Simulation summary

[PET-MAD-S 1.6 (machine-learned potential)] TaSi₅C₆ in P3m1: E_f = -0.2 eV atom⁻¹
[PBEsol] intermetallic NbWCo₆ in P6̄m2: bulk modulus B = 290 GPa
[PET-OMat-S (machine-learned potential)] Y3In4N7 in C2/m: G_H = 79.87 GPa, aggregate Young's modulus Y (VRH) = 203.8 GPa, isotropic Poisson ratio (VRH) = 0.276, longitudinal wave velocity of the polycrystalline aggregate = 6.025 km/s, transverse acoustic velocity v_T in polycrystalline form = 3.354 km/s, Debye temperature from elastic wave velocities = 464.0 K
[SevenNet-0 (machine-learned potential)] FePtNi2 in R-3m (remark: without LO-TO splitting): top zone-centre optical mode = 311 cm^-1
[LDA] BaCaTi2O6 in P4/mmm (remark: doubtful: it includes the strain energy of another functional's geometry): E_f = -3.5 eV atom⁻¹
[rSCAN] MgZn₄S₃Se₂ in R3m, -2.4% biaxial strain in the (0001) plane, other dimensions held: theoretical band gap = 2.4 eV
[PET-OMAD-S (machine-learned potential)] SnSiGe₂ in P3m1: atomic volume = 25 Å3/atom
[RPBE] In₂BSbAs₂ in Imm2, -1.5% biaxial strain in the (001) plane: theoretical smallest direct gap = 0.194 eV
[PBE] SnS2, sheet, +2% uniaxial strain along a shortest lattice vector: IP = 6.9 eV
[LAK] zirconium(IV) selenide (ZrSe₂) in I4₁/amd (remark: doubtful: it includes the strain energy of another functional's geometry): energy relative to the P21/c phase = 17.96 meV atom⁻¹
[PBEsol] zirconium orthosilicate (ZrSiO₄) in Cmmm: atomic volume = 10 Å3/atom [observed: ZrSiO4 (I41/amd): volume = 10.86 Å³/atom (diffraction)]
[MACE-MPA-0 (machine-learned potential)] In₂PSb in P3m1: bulk modulus B = 50 GPa